According to mTASK, V2TaTiO6 (space group R3, No. 146) (remark: doubtful) has an electronic DOS in a window of about ±0.4 eV centered on the Fermi energy of 0.071 states/eV per atom, a spin polarisation of the electronic states near the Fermi level of -82.71 % and a largest local spin magnetic moment μ_spin of 2.652 μ_B. According to r2SCAN+SOC, the (100) surface of NbW2Mo3 (space group Cmmm) (9.0 Å film) has a workfunction of 4.65 eV. According to HSE06+D3(BJ), a 2D form of V2S (space group P4/nmm, No. 129) (N = 2 layers) has a calculated energy band gap of 0.00 eV. At the r2SCAN level, the (110) surface of CuY3 (space group P4/mmm, No. 123) (thickness t = 12.2 Å) shows a workfunction of 2.91 eV. At the r2SCAN level, the neutral nitrogen vacancy (site 3 of 5) in GaIn2Sc2N5 (space group R3m, No. 160) (30 atoms per supercell, pure elements as reference) (remark: doubtful: it includes the strain energy of another functional's geometry) shows a formation enthalpy of 3.49 eV. According to HSE06, Nb5Ta3N6 (space group Amm2, No. 38) has an electronic DOS in a window of about ±0.4 eV centered on the Fermi energy of 0.285 states/eV per atom and a mixing enthalpy with respect to I4/mmm Nb4N3 and I4/mmm Ta4N3 of 1.471 meV per atom. According to rev-vdW-DF2, Pd substituting for Pt in NbMo5Pt2 (space group P-4m2) (1 in 8) has an electronic DOS in a window of about ±0.4 eV centered on the Fermi energy of 1.058 states/eV per atom. According to HSE06, Se substituting for O (site 2 of 5) in Lu2SiO5 (space group P21/c) (1 in 20) has a calculated widest DOS gap near the Fermi level E_F of 5.213 eV and a calculated electronic gap between occupied and empty levels of 5.213 eV. As measured, undoped Lu2SiO5 (C2/c) has an optical gap of 6.6 eV (8 K). At the r2SCAN level, the (0001) surface of Ag2ZrCl6 (space group R-3) (11.7 Å film) shows an electron affinity (EA) of 4.36 eV. At the r2SCAN level, Zr6ON (space group P312, No. 149) shows an average volume per atom of 18.2 Å^3/atom. At the HSE06 level, the (010) surface of Pt5Rh6Ta (space group Cmmm, No. 65) (thickness t = 11.6 Å) shows a calculated energy band gap of 0.00 eV. According to optB88-vdW, a neutral Se vacancy (next to 2 Mo and 1 Nb) in a sheet of NbMoSe4 (36-atom cell, from the pure elements) (remark: doubtful: it includes the strain energy of another functional's geometry) has a formation enthalpy of 2.48 eV. According to r2SCAN+SOC, the (110) surface of Ag2W5 (space group C2/m, No. 12) (thickness t = 13.1 Å) (remark: doubtful: it includes the strain energy of another functional's geometry) has a surface energy per unit area of 2.84 J m-2. At the r2SCAN level, NbTaLiNaTe4 (space group C2/m, No. 12) shows a hole effective mass (harmonic mean over directions) of 0.844 m_e and a mixing enthalpy with respect to P-3m1 NaLiNb2Te4 and P-3m1 NaLiTa2Te4 of -1.361 meV per atom. At the PBEsol level, the (100) surface of RhCs4O4 (space group I4/m, No. 87) (thickness t = 12.9 Å) (remark: not the ground state) shows a largest local spin magnetic moment μ_spin of 1.360 μ_B. According to SCAN+rVV10, the (110) surface of W3Cr (space group Fm-3m) (4.4 Å film) (remark: doubtful) has an electronic DOS in a window of about ±0.2 eV centered on the Fermi energy of 0.999 states/eV per atom. At the HSE12s level, a (100) thin film of Zn2Rh2Mg (ca. 14 Å thick, in the ordered crystal's own setting, outermost Zn sites occupied by Cd) shows a calculated energy band gap of 0.00 eV. According to r2SCAN, the (100) surface of CuNiCo2 (space group I-4m2, No. 119) (thickness t = 7.0 Å) has a workfunction of 4.61 eV. According to rev-vdW-DF2, WMoS2Se2 (space group C2/m) has a calculated energy band gap of 0.89 eV. When WMoS2Se2 (alloy, P63/mmc) is measured, the optical gap is 1.74 eV (nanostructure, UV-Vis absorbance). According to r2SCAN+rVV10, an oxygen-for-carbon substitution in tetragonal YC2 (1 out of 16) has a substitution energy E_sub of -2.29 eV. At the HSE06 level, the (001) surface of AgSr2 (space group C2/m, No. 12) (thickness t = 22.5 Å) shows a calculated energy band gap of 0.00 eV. At the HSE06 level, the (101) surface of PdRb2Br4Cl2 (space group I4/mmm, No. 139) (thickness t = 5.9 Å) shows a calculated energy band gap of 2.05 eV. At the HSE06 level, a copper-for-tin substitution in Hg3SnSe4 (space group I-42m, No. 121) (1 out of 4) shows a calculated electronic gap between occupied and empty levels of 0.000 eV. According to MACE-MPA-0 (machine-learned potential), face-centered cubic Ni has a Hill shear modulus of 94.92 GPa, an isotropic Young's modulus in the Voigt–Reuss–Hill (VRH) scheme of 248.4 GPa, an elastic stiffness coefficient c11 of 290.1 GPa, an elastic stiffness coefficient c12 of 179.1 GPa, an elastic stiffness coefficient c44 of 136.0 GPa and a Voigt-Reuss-Hill Poisson ratio ν_VRH of 0.308. When it is measured, the shear modulus is 76 GPa (fcc), the Young's modulus is 199.5 GPa (soft), the C11 is 248.1 GPa (fcc, 298 K), the C12 is 152 GPa (single crystal, 293 K, adiabatic), the C44 is 118 GPa (fcc, single crystal, 298 K) and the Poisson's ratio is 0.3 (annealed).